## Ni3RhAs3Te2 [R3m, rhombohedral]
r2SCAN results
heat of formation: -0.30 eV/atom

## Sc3Ir(110) surface [Pm-3m, cubic]
PBE results
surface formation energy: 0.64 J/m²

## Sr3ThN3 [Pm-3m, cubic]
r2SCAN results
V/N: 20.7 A^3/atom

## YPd2In(111) surface [Fm-3m, cubic]
PBE results
work function Φ: 4.20 eV

## Ba2CuO2I [Pmmn]
r²SCAN+rVV10 results
magnetic moment per atom: 0.00 μ_B/atom

## H–Si(NH)–Si–F dimers at +0.5% strain
PBE results
strain and steric energy: 1.24 eV per dimer
E_ion: 5.04 eV

## Si: silicon with 1 O and 1 H added, and 1 Si removed, in charge state −1, structure 44b5a0
PBEsol results
E − E_initial: -0.11 eV

## RbLuSe2 [P63mc]
r²SCAN+rVV10 results
V/N: 29.2 A^3/atom
experiment: RbLuSe2 (R-3m): volume 29.06 Å³/atom (153 K, diffraction)

## Ga2Al2SeS5 [Pmc21, orthorhombic]
optB86b-vdW results
V/N: 20.2 A^3/atom

## InAs with 47% GaAs, doped with 10^16.1 cm⁻³ Zn, grown at 500 °C with anion share 0.2 and 10^−1 bar of hydrogen, annealed at 400 °C
r²SCAN results
log₁₀ of the free-hole density nh in cm⁻³: 16.29
log₁₀ solid solubility (cm⁻³): 19.55
supersaturation of the dopant: -0.723 eV

## BaPd5 [P6/mmm]
PBEsol results
theoretical band gap: 0.00 eV

## HfO2: monoclinic HfO2 with 2 N added and 1 O removed, in charge state −2, structure f51c13
r2SCAN results
E − E_initial: -2.57 eV

## GaAlTeSe(010) surface [Fmmm, orthorhombic], terminated at a different atomic plane
r²SCAN+D4 results
remark: may be polar
surface formation energy: 0.58 J/m²

## NaCuSe [P4/nmm, tetragonal]
HSE06 results
theoretical lowest direct bandgap: 1.22 eV

## RbYCu2Sb2(0001) surface [P-3m1, trigonal]
r2SCAN results
work function Φ: 1.15 eV

## CsYS2 [R-3m, rhombohedral]
r2SCAN results
theoretical density: 4.07 g/cm³
energy above the lowest-energy combination of other phases: -89 meV per atom
cohesive energy per atom: 4.82 eV/atom

## SrRh2Ge2 [I4/mmm]
PBE results
theoretical density: 7.49 g/cm³
energy above the lowest-energy combination of other phases: -258 meV per atom
cohesive energy per atom: 4.89 eV/atom
total DOS at the Fermi energy: 0.30 per eV per atom

## LaThAu [Pnma, orthorhombic], spin-unpolarized
r²SCAN+rVV10 results
theoretical density: 10.79 g/cm³
cohesive energy per atom: 5.26 eV/atom
total DOS at the Fermi energy: 1.129 per eV per atom

## Ni3InN [Pm-3m, cubic]
r²SCAN+rVV10 results
magnetic moment per atom: 0.00 μ_B/atom

## SrNiF6 [R-3m]
r²SCAN+U results
V/N: 12.1 A^3/atom
experiment: volume 12.02 Å³/atom (diffraction)

## Lu3Y2Pt2Sn [I-42m, tetragonal]
r2SCAN results
maximum local magnetic moment: 0.04 μ_B
magnetisation μ0M: 0.02 T
magnitude of the spin polarisation P at the Fermi energy: 15 %

## ZrTiSi3Sb [Cmcm, orthorhombic]
r2SCAN results
theoretical density: 5.57 g/cm³
energy above the lowest-energy combination of other phases: 26 meV per atom
cohesive energy per atom: 5.06 eV/atom
total DOS at the Fermi energy: 0.28 per eV per atom

## MgRh6P4 [P-6m2]
r2SCAN results
magnetic moment per atom: 0.00 μ_B/atom

## TlPd2S3 [P-3m1, trigonal]
r²SCAN+rVV10 results
heat of formation: -0.45 eV/atom

## W2SiB [Cmcm, orthorhombic]
r2SCAN results
theoretical density: 13.89 g/cm³
energy above the lowest-energy combination of other phases: 4 meV per atom
cohesive energy per atom: 7.01 eV/atom
total DOS at the Fermi energy: 0.35 per eV per atom

## zinc-blende aluminum phosphide(110) surface [F-43m, cubic], against: water
HSE06, with the vacuum from r²SCAN+rVV10 results
HSE06 depth of the valence band maximum below the vacuum level: 6.19 eV
HSE06 electron affinity: 3.96 eV

## BaNiN(120) surface [Pbcm, orthorhombic]
r2SCAN results
surface formation energy: 0.84 J/m²

## BiCl3 [Cmcm]
HSE06+D3 results
theoretical band gap: 3.76 eV

## Lu4ON3 [Pm-3m, cubic]
PBE results
V/N: 13.3 A^3/atom

## LaLuSeS2 [Pnma, orthorhombic]
r2SCAN results
V/N: 25.0 A^3/atom

## LaGaGe [I41md, tetragonal]
r2SCAN results
V/N: 23.4 A^3/atom

## BaNiGa(101) surface [Pnma, orthorhombic], spin-unpolarized
r2SCAN results
surface formation energy: 0.66 J/m²